First-principles data

Compound, Space group, Case, experiment, Functional, Remark, Result
hexagonal LiO, P63/mmc, +0.75% biaxial strain in the (0001) plane, -, GGA-PBEsol, -, direction-averaged hole mass mh (harmonic mean) 2.703 m0; strain energy 0.359 meV atom⁻¹; mean biaxial stress (tension positive) 1.700 GPa
HgZn7SeTe7, "Pm, no. 6", -2% uniaxial strain along [001], -, r²SCAN, -, "direction-averaged hole mass mh (harmonic mean) 0.273 m0; strain energy 3.149 meV atom⁻¹; uniaxial stress (+ tensile, − compressive) -1.750 GPa"
InGa2AlSb4, "Pmm2, no. 25", -, -, DFT-LDA, doubtful: the gap is so narrow that the bands may be inverted, direction-averaged hole mass mh (harmonic mean) 0.041 m0
Al3B5N8, "Pmm2, no. 25", -, -, vdW-DF-cx, doubtful, direction-averaged hole mass mh (harmonic mean) 1.249 m0
BAs, F-43m, on the lattice of BP, -, r²SCAN, -, direction-averaged hole mass mh (harmonic mean) 0.217 m0
SnWO5, "Pm, no. 6", -, -, GGA-PBE, doubtful, direction-averaged hole mass mh (harmonic mean) 2.148 m0
monoclinic potassium hexachlorostannate(IV), -, -, -, TASK, doubtful, direction-averaged hole mass mh (harmonic mean) 3.299 m0
anti-CdCl2-type cesium monoxide, -, -, -, MS2, -, direction-averaged hole mass mh (harmonic mean) 2.613 m0
CsCl-type thallous iodide, -, -, -, GGA-PBEsol, doubtful, direction-averaged hole mass mh (harmonic mean) 0.509 m0
bulk Janus 3R-MoSSe, -, +1% uniaxial strain along [11-20], -, r²SCAN, -, direction-averaged hole mass mh (harmonic mean) 0.706 m0
MgGeAs2 (magnesium germanium arsenide), "Pna2_1, no. 33", -, -, r²SCAN, -, direction-averaged hole mass mh (harmonic mean) 0.245 m0
YScAlN3, "C2/m, no. 12", -, -, MS2, -, direction-averaged hole mass mh (harmonic mean) 0.384 m0
K5AuAs2, "P6_3/mmc, no. 194", "+1.6% biaxial strain in the (10-10) plane, other dimensions held", -, GGA-PBEsol, doubtful: the gap is so narrow that the bands may be inverted, direction-averaged hole mass mh (harmonic mean) 2.301 m0
Mg4Ga2O7, "P6_3/mmc, no. 194", at 16 GPa, -, r²SCAN+rVV10, doubtful, direction-averaged hole mass mh (harmonic mean) 2.513 m0
ordered In1.5Ga0.5S3, "R3, no. 146", -, -, r²SCAN, -, direction-averaged hole mass mh (harmonic mean) 0.688 m0
HfZrGe2O8, "I-4, no. 82", "-1.5% uniaxial strain along [110], other dimensions held", -, GGA-PBE, doubtful, direction-averaged hole mass mh (harmonic mean) 1.450 m0
β-silicon nitride, "P6_3/m, no. 176", "+3.6% uniaxial strain along [1-100], other dimensions held", -, GGA-PBE, -, "direction-averaged hole mass mh (harmonic mean) 1.124 m0; strain energy 16.79 meV atom⁻¹; uniaxial stress (+ tensile, − compressive) 14.00 GPa"
MgZn2O3, "Imm2, no. 44", at 15 GPa, -, mBJ, -, direction-averaged hole mass mh (harmonic mean) 1.259 m0
In2GeSiO7, "Cm, no. 8", +2% biaxial strain in the (010) plane, -, GGA-PBEsol, doubtful, direction-averaged hole mass mh (harmonic mean) 2.400 m0
ZrTeO4, "Cmmm, no. 65", -, -, LDA (VWN), -, direction-averaged hole mass mh (harmonic mean) 2.715 m0
rhombohedral tungsten disulphide, -, "+2% uniaxial strain along [0001], other dimensions held", "WS2 (single layer, P63/mmc): hole mass = 0.4 m_e (monolayer, film, 110 K, ARPES)", PBE+D3(BJ), -, "direction-averaged hole mass mh (harmonic mean) 0.680 m0; strain energy 0.979 meV atom⁻¹; uniaxial stress (+ tensile, − compressive) 1.014 GPa"
Hf3S4Se2, -, "sheet, +0.75% biaxial strain in its plane", -, GGA-PBEsol, -, direction-averaged hole mass mh (harmonic mean) 0.214 m0
ordered Hf0.25Ti0.75O2, "C2/m, no. 12", +3% uniaxial strain along [010], -, GGA-PBE, -, direction-averaged hole mass mh (harmonic mean) 1.921 m0
Ag6AsPS6, "R3, no. 146", -, -, r²SCAN, -, direction-averaged hole mass mh (harmonic mean) 0.568 m0
Pb2ZrSnO6, "I4mm, no. 107", -, -, LAK, doubtful, direction-averaged hole mass mh (harmonic mean) 1.081 m0
cubic barium titanium oxide, "Pm-3m, no. 221", +5.4% shear strain between [001] and [110], -, GGA-PBEsol, -, direction-averaged hole mass mh (harmonic mean) 0.575 m0
CsRbTeI6, "F-43m, no. 216", +3% uniaxial strain along [001], -, GGA-PBEsol, doubtful, direction-averaged hole mass mh (harmonic mean) 0.727 m0
ordered Ga0.8Al0.2N, "R3m, no. 160", -, -, GGA-PBE, -, direction-averaged hole mass mh (harmonic mean) 0.426 m0
LaYAl2O6, R32, -, -, LAK, doubtful, direction-averaged hole mass mh (harmonic mean) 1.062 m0
CdMnCl4, -, "sheet, +1% uniaxial strain in its plane, at right angles to a shortest lattice vector", -, GGA-PBEsol, doubtful, direction-averaged hole mass mh (harmonic mean) 1.378 m0
CsGeI3, P4/mbm, on the lattice of CsSnI3, -, GGA-PBEsol, -, direction-averaged hole mass mh (harmonic mean) 0.126 m0
Pb2CuTeO6, "I4/m, no. 87", "+2% biaxial strain in the (001) plane, other dimensions held", -, GGA-PBEsol, doubtful, direction-averaged hole mass mh (harmonic mean) 1.118 m0